First-principles data

Formula; Space group; System; expt.; Method; Remark; Result
Ta5VCr2; I4/mmm; +1.5% biaxial strain in the (110) plane; -; PBEsol; -; "DOS within ~0.2 eV of E_F 1.286 states/eV per atom; total energy per atom referenced to zero strain 5.269 meV/atom; direction-averaged in-plane stress σ_ip (positive for tension) 3.516 GPa"
orthorhombic K4Cu2AsSb; Amm2, no. 38; -2% uniaxial strain along [100]; -; PBEsol; -; volume 29.1 A^3/atom
NdZnAl; P-62m; -; -; PET-OMat-S (machine-learned potential); without LO-TO splitting; maximum zone-center phonon frequency (no LO-TO splitting) 232 cm-1
Li2HfF6; P-31m; -; volume 11.06 Å³/atom (293 K, diffraction); r2SCAN+D3(BJ); -; volume 10.7 A^3/atom
trigonal Nb2Re2S5Te3; P3m1, no. 156; -; -; N12-SX; -; calculated E_g 0.00 eV
tetragonal Ti4CoCu8Al3; P4/mmm, no. 123; at 4 GPa; -; r2SCAN; -; "DOS within ~0.4 eV of E_F 0.541 states/eV per atom; near-E_F spin polarization 3.72 %; largest local spin magnetic moment μ_spin 1.771 μ_B"
orthorhombic In5GaP5Sb; Pmm2, no. 25; -; -; PBEsol; -; volume 25.8 A^3/atom
rhombohedral Cu2Se3; R-3m, no. 166; on the lattice of Cu2Te3; -; HSEsol; -; calculated E_g 0.00 eV
CClSb; I4mm; at 1.5 GPa; -; r2SCAN+D3(BJ); -; m_e* 0.76 m_e
rhombohedral Cd3Sn2S3Te2; R3m, no. 160; -; -; PET-OMAD-S (machine-learned potential); -; softest optical mode frequency at q = 0 (negative if unstable) 33.61 cm-1
rhombohedral CsCuF6; R-3, no. 148; -; -; HSE06; doubtful: the cell may not be fully relaxed; m_e* 3.62 m_e
Li2PbPH; Cmcm; -; -; r2SCAN; -; "ρ 5.146 g cm⁻³; mean nearest-neighbour distance 2.183 Å; cell parameter a 4.180 Å; unit-cell parameter b 11.10 Å; lattice parameter c 7.039 Å; mean distance between the lead site and the 4 closest atoms 2.730 Å"
bcc Ag; -; at 10 GPa; Ag (Fm-3m) at ambient pressure: volume 17.06 Å³/atom (diffraction); PBEsol; -; volume 15.6 A^3/atom
orthorhombic Ca2CoCuN2; Pmmm, no. 47; -; -; r2SCAN; -; ΔE_f -0.71 eV per atom
MoWSb3; Cm; at 4 GPa; -; PBEsol; -; volume 20.1 A^3/atom
Ba2Au3In4Ga; P-4m2; -; -; PET-OMat-S (machine-learned potential); -; ΔE_f -0.53 eV per atom
cubic IrAg7; Fm-3m, no. 225; on the lattice of IrPd7; -; SevenNet-l3i5 (machine-learned potential); -; B_0 202 GPa
orthorhombic CrRu5; Cmmm, no. 65; -; -; PBEsol; -; ΔE_f 0.11 eV per atom
tetragonal SrCrO2; P4/mmm, no. 123; +1% biaxial strain in the (100) plane; -; HSE06; -; volume 13.9 A^3/atom
monoclinic Cu4ZnCdGe2S2Se6; Cm, no. 8; at 1.5 GPa; -; r2SCAN; -; volume 21.1 A^3/atom
Ca2B2SiO7; P-421m; -2% uniaxial strain along [100]; -; GLLB-SC; -; calculated E_g (direct) 10.01 eV
rhombohedral InCdSb; R3m, no. 160; -; -; r2SCAN; -; "ρ 6.830 g cm⁻³; mean nearest-neighbour distance 3.012 Å; cell parameter a 4.498 Å; lattice parameter c 29.06 Å; mean distance between the cadmium site and the 6 closest atoms 3.062 Å"
orthorhombic BaAg2SiS3Se; Cmm2, no. 35; -; -; PBEsol; -; hole effective mass (harmonic mean over directions) 0.455 m_e
NdGaO3; Pnma; -; -; PBE0; -; magnetization M 0.60 μ_B/atom